formula; symmetry; system; functional; result; experimental value
Ge3Si3N8; C2; -; PET-OMat-S (machine-learned potential); V/N 10.7 Å³/atom; -
Ba2ZnSb2; Ibam; on the lattice of Ba2ZnBi2; DFT-PBEsol; "average nearest-neighbor distance 3.015 Å; average distance from the Sb site to its 2 nearest neighbors 2.785 Å"; -
Rb4LiF5; R-3m; -; SevenNet-0 (machine-learned potential); V/N 20.3 Å³/atom; -
TiNiCuAl; P4mm; -; DFT-PBEsol; net magnetic moment μ 0.08 Bohr magnetons per atom; -
Y2AuNiO6; P21/c; -; DFT (r2SCAN); maximum spin magnetic moment on a single atom 1.440 μB; -
CoVOF5; P31; -; DFT (r2SCAN); maximum spin magnetic moment on a single atom 2.810 μB; -
Ta2VC3; C2/c; -; DFT-PBEsol; DOS within ~0.4 eV of E_F 0.440 states/eV per atom; -
Al3P2As; I-4m2; -; PBE+D3(BJ); "shear modulus (VRH average) 44.61 GPa; polycrystalline Young's modulus (Hill) 113.6 GPa; second-order elastic constant C11 152.2 GPa; second-order elastic constant C12 34.72 GPa; second-order elastic constant C13 63.33 GPa"; -
NbTaTi2Si4; Pmm2; -; DFT (LDA); DOS within ~0.2 eV of E_F 0.548 states/eV per atom; -
Ba2TiSnO6; Fm-3m; -; PET-OMAD-S+D3(BJ) (machine-learned potential); V/N 13.0 Å³/atom; -
RuWO5; I4mm; +2.25% shear strain between [100] and [001]; hybrid DFT (HSE06); maximum spin magnetic moment on a single atom 1.016 μB; -
MgHfSi; P63/mmc; -; PET-MAD-S 1.6 (machine-learned potential); lowest ω_opt(Γ) (< 0 if imaginary) 133.5 cm-1; -
ZnSO4; F-43m; at 3 GPa; DFT-PBE; theoretical electronic band gap 4.66 eV; -
GaAl3O6; R-3; -1.5% strain applied along the [0001] axis; DFT-PBE; theoretical direct band gap 4.987 eV; GaAl3O6 (alloy, R-3c): band gap 7.88 eV (film, XPS energy-loss onset)
V2N; I41/amd; -; PBE+rVV10L; DOS within ~0.2 eV of E_F 0.881 states/eV per atom; -
TiO2-II; -; -; B3LYP; theoretical electronic band gap 4.30 eV; TiO2 (Pbcn): band gap 3.18 eV (powder, nanostructure, valence-loss EELS and UV-VIS diffuse reflectance)
Sc2AuZnGe2; Pmm2; -; vdW-DF; formation energy per atom -0.49 eV per atom; -
W6ZnSiSe6; P-6; at 9 GPa; DFT-PBE; DOS within ~0.4 eV of E_F 0.299 states/eV per atom; -
ZrTaSiGe; Pm; -; RPBE; theoretical electronic band gap 0.00 eV; -
FeCoNi; I4mm; -1% biaxial strain in the (100) plane; DFT-PBE; "DOS within ~0.2 eV of E_F 1.110 states/eV per atom; average Fermi velocity 2.620 10⁵ m/s; spin polarization ratio near the Fermi energy -69.27 %; maximum spin magnetic moment on a single atom 2.589 μB; strain energy E_s 2.088 meV/atom; average of the two in-plane principal stresses (tension taken as positive) -3.101 GPa"; -
GaAlP2; P3m1; -; DFT-PBE; V/N 20.9 Å³/atom; -
rock-salt SrS; Fm-3m; -; SevenNet-l3i5 (machine-learned potential); V/N 27.9 Å³/atom; volume 27.14 Å³/atom (diffraction)
anti-Ruddlesden-Popper Ca4Sb2O; I4/mmm; -; PET-OMat-S (machine-learned potential); V/N 26.0 Å³/atom; volume 25.53 Å³/atom (diffraction)
In8P7As; Cm; under biaxial strain of -1% in the (010) plane; GFN1-xTB (tight binding); V/N 26.5 Å³/atom; -